Computed values

Formula & Space group & Case & Functional & Remark & Result & observed \\
\hline
CuInS$_{2}$ & P6$_{3}$/mmc & - & DFT-PBEsol & doubtful & mean high-frequency relative permittivity 7.255; n$_{∞}$ (orientational average) 2.693 & CuInS2 (chalcopyrite, I-42d): electronic permittivity = 6.3 (from refractive index squared), refractive index = 2.6 \\
ZnSiN$_{2}$ & P3m1 & - & DFT-PBE & doubtful & mean high-frequency relative permittivity 6.132 & - \\
ScAlN$_{2}$ & P4/mmm & external pressure of 3 GPa & DFT-PBE & doubtful & mean high-frequency relative permittivity 9.381 & - \\
InGaS$_{2}$ & R3m & - & PBE+D3(BJ) & doubtful & mean high-frequency relative permittivity 6.933; n$_{∞}$ (orientational average) 2.633 & - \\
Ga$_{2}$PAs & P3m1 & - & DFT-PBE & doubtful & mean high-frequency relative permittivity 11.99 & - \\
KBr & Fm$\bar{3}$m & same cell size and shape as KCl & DFT-PBEsol & - & mean high-frequency relative permittivity 2.810; n$_{∞}$ (orientational average) 1.676; n$_{e}$ − n$_{o}$ 0.000 & unstrained KBr (phase not stated): refractive index = 1.56 (average index); unstrained KBr (rock-salt, Fm-3m): electronic permittivity = 2.33 (square of optical refractive index) \\
KO$_{3}$Br & R3m & - & PBE+D3(BJ) & - & mean high-frequency relative permittivity 3.005; n$_{∞}$ (orientational average) 1.733; n$_{e}$ − n$_{o}$ -0.143 & refractive index = 1.678 (powder, at 589 nm, in the basal plane, grain immersion) \\
InGa$_{3}$SeS$_{3}$ & P3m1 & uniaxial strain ε = -2% along [0001] & PBE+D3(BJ) & doubtful & mean high-frequency relative permittivity 7.256 & - \\
MgCdTe$_{2}$ & P3m1 & - & DFT-PBEsol & doubtful & mean high-frequency relative permittivity 6.916; n$_{∞}$ (orientational average) 2.630 & - \\
In$_{2}$SbI & P6$_{3}$mc & ε$_{biax}$ = +2% in the (0001) plane, all other strains zero & PBE+D3(BJ) & doubtful & mean high-frequency relative permittivity 11.81; n$_{∞}$ (orientational average) 3.436 & - \\
Ba$_{2}$ScTaO$_{6}$ & Pmm2 & -3% (010) biaxial strain & DFT-PBEsol & doubtful & mean high-frequency relative permittivity 5.173; n$_{∞}$ (orientational average) 2.274 & - \\
Pb$_{2}$F$_{2}$ClBr & P4mm & uniaxial strain ε = +3% along [100] & DFT-PBE & - & mean high-frequency relative permittivity 4.797; n$_{∞}$ (orientational average) 2.190 & - \\
Ag3VO4 & C2/c & -0.75% biaxial strain in the (001) plane & DFT-PBEsol & doubtful & mean high-frequency relative permittivity 7.104; n$_{∞}$ (orientational average) 2.665 & - \\
K$_{2}$TaNbO$_{6}$ & Fm$\bar{3}$m & external pressure of 7.5 GPa & DFT-PBEsol & - & mean high-frequency relative permittivity 5.786; n$_{∞}$ (orientational average) 2.405; n$_{e}$ − n$_{o}$ 0.000 & KTa0.5Nb0.5O3 (alloy): refractive index = 2.275 (film, at 488 nm) \\
alpha-LiAlO2 & R-3m & - & PBE+D3(BJ) & - & mean high-frequency relative permittivity 3.103; n$_{∞}$ (orientational average) 1.762; n$_{e}$ − n$_{o}$ -0.059 & LiAlO2 (phase not stated): refractive index = 1.6223 (at 589 nm, middle principal value) \\
Sb$_{2}$S$_{3}$ & C2/m & ε$_{biax}$ = +3% in the (001) plane, all other strains zero & r2SCAN+D3(BJ) & doubtful & mean high-frequency relative permittivity 8.745; n$_{∞}$ (orientational average) 2.957 & unstrained Sb2S3 (amorphous): refractive index = 2.943 (at 800 nm, ellipsometry); unstrained Sb2S3 (phase not stated): electronic permittivity = 9.5 (single crystal, along c, 90 K, far-infrared reflectivity) \\
Cd2SeS & Pmn21 & +1.5% biaxial strain in the (001) plane, other dimensions held & DFT-PBE & doubtful & mean high-frequency relative permittivity 7.737; n$_{∞}$ (orientational average) 2.782 & Cd2SeS (alloy, P63mc): refractive index = 2.35 (film, transmission) \\
Tl$_{3}$AsS$_{3}$ & R3m & -1% (11$\bar{2}$0) biaxial strain & DFT-PBEsol & doubtful & mean high-frequency relative permittivity 11.68; n$_{∞}$ (orientational average) 3.417 & - \\
Sc$_{3}$Ga$_{2}$AlN$_{6}$ & Cm & +1.6% (100) biaxial strain & DFT (r2SCAN) & - & mean high-frequency relative permittivity 5.901; n$_{∞}$ (orientational average) 2.429 & - \\
Zr$_{5}$SiN$_{8}$ & F$\bar{4}$3m & - & DFT-PBE & doubtful & mean high-frequency relative permittivity 11.23; n$_{∞}$ (orientational average) 3.351 & - \\
TiO$_{2}$ & Fd$\bar{3}$m & -2.25% (110) biaxial strain & DFT-PBEsol & - & mean high-frequency relative permittivity 3.225; n$_{∞}$ (orientational average) 1.796 & unstrained TiO2 (anatase, I41/amd): refractive index = 2.5612 (at 589.3 nm); unstrained TiO2 (rutile, P42/mnm): electronic permittivity = 7 (single crystal, direction not clearly stated) \\
AlPO$_{4}$ & I$\bar{4}$ & - & DFT (LDA) & - & mean high-frequency relative permittivity 2.166; n$_{∞}$ (orientational average) 1.472; n$_{e}$ − n$_{o}$ 0.004 & AlPO4 (P3221): electronic permittivity = 2.35 (along c, optical value quoted from Weber's handbook); AlPO4 (berlinite, P3121): refractive index = 1.524 (mean of ordinary and extraordinary indices, wavelength not clearly stated) \\
rock-salt PbTe & Fm-3m & -1.5% biaxial strain in the (110) plane & DFT-PBE & doubtful & mean high-frequency relative permittivity 27.85; n$_{∞}$ (orientational average) 5.277 & unstrained PbTe (Fm-3m): refractive index = 5.5 (infrared); unstrained PbTe (cubic, Fm-3m): electronic permittivity = 33 \\
wurtzite BeO & P63mc & - & DFT-PBEsol & - & mean high-frequency relative permittivity 3.122 & electronic permittivity = 3 (wurtzite) \\
InGa$_{2}$ScN$_{4}$ & P3m1 & uniaxial strain ε = +1% along [0001] & DFT-PBEsol & doubtful & mean high-frequency relative permittivity 6.811 & - \\
tetragonal PbTiO$_{3}$ & P4mm & uniaxial strain ε = -2.25% along [001] & DFT-PBEsol & - & mean high-frequency relative permittivity 6.334; n$_{∞}$ (orientational average) 2.517; n$_{e}$ − n$_{o}$ -0.074 & unstrained PbTiO3 (P4mm): electronic permittivity = 7 (300 K); unstrained PbTiO3 (tetragonal, P4mm): refractive index = 2.75 (at 589 nm) \\
ZrHfS$_{4}$ & P$\bar{4}$m2 & - & DFT-PBE & doubtful & mean high-frequency relative permittivity 12.84 & - \\
CsAgO & Cmcm & - & DFT-PBEsol & - & mean high-frequency relative permittivity 3.780; n$_{∞}$ (orientational average) 1.944 & - \\
defect chalcopyrite CdGa2S4 & I-4 & - & DFT (r2SCAN) & - & mean high-frequency relative permittivity 5.382; n$_{∞}$ (orientational average) 2.320; n$_{e}$ − n$_{o}$ 0.003 & electronic permittivity = 6.2 (along c, 300 K), refractive index = 2.3 (in the basal plane) \\
Ba$_{3}$BPO$_{3}$ & P6$_{3}$/mmc & +2% (0001) biaxial strain & DFT (LDA) & - & mean high-frequency relative permittivity 5.302; n$_{∞}$ (orientational average) 2.303 & - \\
CdZn$_{3}$S$_{2}$Se$_{2}$ & P3m1 & - & DFT-PBE & doubtful & mean high-frequency relative permittivity 6.934; n$_{∞}$ (orientational average) 2.633 & - \\
Li2TaNbS6 & R3 & +2% biaxial strain in the (0001) plane & DFT-PBE & doubtful & mean high-frequency relative permittivity 14.00; n$_{∞}$ (orientational average) 3.742 & - \\